DFT results

AgZr2 (I4/mmm) by DFT (PBE) → volume 21 Å³/atom; vs measured: volume = 21.08 Å³/atom (diffraction)
fluorite CdF2 (Fm-3m) by vdW-DF3-opt2 → energy of formation -2.3 eV/atom; vs measured: formation enthalpy = -700 kJ/mol (298 K, thermochemical tables)
orthoferrite YbFeO3 (Pnma) by r2SCAN+D3 → energy of formation -2.6 eV/atom
double perovskite WMgBa2O6 (Fm-3m) by r2SCAN meta-GGA → cohesive energy 6.08 eV per atom
zero-dimensional perovskite PbCs4Br6, structure from r2SCAN with the rVV10 vdW correction by G0W0@HSE06 → calculated band gap 6.4 eV; vs measured: optical gap = 3.94 eV (single crystal, 295 K, optical absorption)
Ba2YbTaO6 (Fm-3m) by r2SCANh → energy of formation -3.4 eV/atom
beta-HfB2O5 by rev-vdW-DF2 → volume 9 Å³/atom
pyrite-type NiS2 (Pa-3) by HSE06 hybrid DFT → bulk modulus 88 GPa; vs measured: bulk modulus = 109 GPa (vaesite, isothermal, linear P-V fit to 4 GPa, static compression)
Ni2Si (Pnma) by revPBE → elastic constant C33 310 GPa, elastic constant C44 50.5 GPa, elastic constant C66 64.7 GPa
ilmenite-type BiNaO3 by vdW-DF-cx → energy of formation -1.2 eV/atom
GaBa2Se4 (P2_1/c) by r2SCAN meta-GGA → volume 31 Å³/atom
GaCd2AgS4 (Pmn2_1) by r2SCAN meta-GGA → volume 23 Å³/atom; vs measured: volume = 23.30 Å³/atom (293 K, diffraction)